Computed values

CuPS3 (P42/mnm), Te substituting for S (2-fold site), 1 in 24 by GAM → computed largest Eg near the Fermi energy 0.927 eV, computed occupied-unoccupied gap 0.927 eV; vs measured: undoped CuPS3 (P42/mnm): band gap 2.2 eV (298 K, UV-vis diffuse reflectance)
cubic BaF2 (Fm-3m, no. 225), neutral interstitial He (He_i), supercell of 24 atoms by DSH → computed largest Eg near the Fermi energy 12.35 eV, computed occupied-unoccupied gap 12.35 eV; vs measured: undoped BaF2 (Fm-3m): band gap 10.59 eV
ordered MgBr0.5I1.5 (Pm, no. 6), neutral interstitial O (O_i), supercell of 24 atoms by r²SCAN+D3(BJ) → computed largest Eg near the Fermi energy 2.281 eV, computed occupied-unoccupied gap 2.281 eV
Ca2Al2O5 (Ima2) by TASK → computed largest Eg near the Fermi energy 5.964 eV, computed occupied-unoccupied gap 5.964 eV
hafnon (HfSiO4), Rh at the Hf position (RhHf), 1 of 8 replaced by DD-r²SCANH (remark: doubtful) → computed largest Eg near the Fermi energy 3.153 eV; vs measured: undoped HfSiO4 (amorphous): band gap 6.0 eV
BeCd3S4 (P-43m) by r²SCAN+D3(BJ)-ATM → computed largest Eg near the Fermi energy 2.174 eV, computed occupied-unoccupied gap 2.174 eV
Ba2YO3F (P4/nmm), Ca substituting for Ba (5-fold site), 1 in 8 by HISS → computed largest Eg near the Fermi energy 5.527 eV, computed occupied-unoccupied gap 5.527 eV
Sb2Se2Te (R-3m), Al substituting for Sb, 1 in 26 by GGA-PBEsol → computed largest Eg near the Fermi energy 0.442 eV, computed occupied-unoccupied gap 0.442 eV
ScBiO3 (R-3, no. 148), neutral Bi-on-Sc antisite defect (BiSc), supercell of 30 atoms by HSE06 hybrid DFT → computed largest Eg near the Fermi energy 3.635 eV, computed occupied-unoccupied gap 3.635 eV
RuSi15Ge16 (I-43m, no. 217) by r2SCAN meta-GGA → computed largest Eg near the Fermi energy 0.783 eV, computed occupied-unoccupied gap 0.783 eV
Ca6SnO8 (Fm-3m, no. 225) by GW (G₀W₀@HSE06) → computed largest Eg near the Fermi energy 5.530 eV, computed occupied-unoccupied gap 5.530 eV
Cs4H3Br (Pmmm, no. 47), neutral Cs monovacancy (VCs) (site 1 of 3), supercell of 32 atoms by HSE06 hybrid DFT → computed largest Eg near the Fermi energy 3.364 eV, total spin moment per cell 1 μ_B, largest local spin magnetic moment μ_spin 0.145 μ_B